1. TiNiSi-type CoMnSi, +1% equibiaxial strain in (001): PBEsol D(E) averaged from about 0.4 eV below to about 0.4 eV above E$_{F}$ 0.708 states/eV per atom, spin polarization ratio near the Fermi energy -19.58 %, largest single-site spin moment (m$_{max}$) 2.720 μ_B, strain-induced change in total energy 1.888 meV atom⁻¹, avg. in-plane stress (+ = tension) 2.879 GPa; vs expt.: unstrained CoMnSi (TiNiSi type, Pnma): ordered moment = 2.6 μB (for Mn)
2. GdSiZn in P$\bar{6}$m2: r2SCAN volume 20.0 Å3/atom
3. O$_{2}$PbS$_{2}$Sr$_{2}$ in C2/m: HSE12s calculated smallest valence-to-conduction band gap at the same k-point 2.429 eV
4. LN-type O$_{3}$TiZn: HSE06+BSE binding energy of the first direct exciton 0.475 eV, excitation energy of the lowest-lying bright excitonic state 4.213 eV, refractive index at 589 nm including excitonic effects 2.440
5. Br$_{2}$O$_{3}$S$_{2}$Sn in P3$_{1}$21: r2SCAN+D3(BJ) volumetric mass density 3.775 g/cm³, average distance from each atom to its closest neighbor 1.887 angstrom, unit-cell parameter a 6.760 angstrom, c lattice constant 13.02 angstrom, mean distance between the Br site and its first-shell neighbors 2.476 angstrom
6. CdTe in R$\bar{3}$m: PET-OMAD-S+D3(BJ) (machine-learned potential) B$_{0}$ 41 GPa; vs expt.: CdTe (cubic, F-43m): bulk modulus = 42.4 GPa (298 K)
7. CaO2 in Pna21: SevenNet-0 (machine-learned potential) volume 12.8 Å3/atom
8. SeTe$_{4}$Zn$_{5}$ in I$\bar{4}$: GW (G0W0 from r2SCAN) absorption edge at α = 10 μm⁻¹ 3.457 eV, reflectivity R(λ = 589 nm) 23.39 %, real part of the complex refractive index at 589 nm 2.873, extinction coefficient at 589 nm 0.000, real part of the complex refractive index at 193 nm 1.844, extinction coefficient at 193 nm 2.368
9. KSbF6 in Fm-3m, +1.5% uniaxial strain along [001]: LDA strain-induced change in total energy 0.229 meV atom⁻¹, stress along the uniaxial loading direction (positive for tension) 0.790 GPa
10. K$_{3}$NbO$_{4}$ in I$\bar{4}$2m: r2SCAN calculated smallest valence-to-conduction band gap at the same k-point 4.147 eV
11. Cd$_{2}$N$_{3}$Ta in C2/m, under uniaxial strain of +0.8% in the [100] direction: r2SCAN calculated band-gap energy 1.54 eV
12. ZrMoSnS6 in Cm: r2SCAN+D3(BJ) (remark: doubtful) D(E) averaged from about 0.2 eV below to about 0.2 eV above E$_{F}$ 0.386 states/eV per atom
13. Ag$_{2}$Co$_{4}$MoTi in P$\bar{4}$m2: OFR2 D(E) averaged from about 0.2 eV below to about 0.2 eV above E$_{F}$ 0.576 states/eV per atom
14. ZrTiVS6 in Cm: r2SCAN+D3(BJ) volume 19.9 Å3/atom
15. Mg$_{2}$S$_{7}$Zn$_{5}$ in R3m: PBEsol+D3(BJ) volume 20.0 Å3/atom
16. ZrO2 in Pca21: HSE06@PBE calculated smallest valence-to-conduction band gap at the same k-point 6.049 eV; vs expt.: ZrO2 (monoclinic, P21/c): smallest direct gap = 5.3 eV (electron energy loss spectroscopy)
17. C$_{3}$SiTiW in P3m1: LDA (VWN) D(E) averaged from about 0.2 eV below to about 0.2 eV above E$_{F}$ 0.386 states/eV per atom
18. Mg$_{3}$N$_{2}$OZn in P4/mmm: CHGNet 0.3.0 (machine-learned potential) volume 11.3 Å3/atom
19. Co$_{2}$FePt$_{5}$ in Cmmm: PBEsol volume 13.6 Å3/atom
20. Bi$_{2}$KNbO$_{6}$ in R3: PBEsol formation enthalpy -1.90 eV per atom
21. Al$_{10}$Cu$_{2}$MoW$_{3}$ in P4/mmm, -0.5% equibiaxial strain in (001): r2SCAN out-of-plane strain normal to (001) 0.224 %
22. Ge$_{2}$H$_{6}$O$_{2}$S in Cmcm, under uniaxial strain of -2.25% in the [010] direction, other dimensions fixed: GW (G0W0 from HSE06) calculated smallest valence-to-conduction band gap at the same k-point 5.716 eV
23. CdNa$_{2}$O$_{4}$Pb in P2/m: MACE-MPA-0 (machine-learned potential) (remark: without LO-TO splitting) highest phonon wavenumber at q = 0 (without LO–TO splitting) 477 cm^-1
24. Cs3KRb2Te6 in Imm2: HSE06 calculated smallest valence-to-conduction band gap at the same k-point 1.995 eV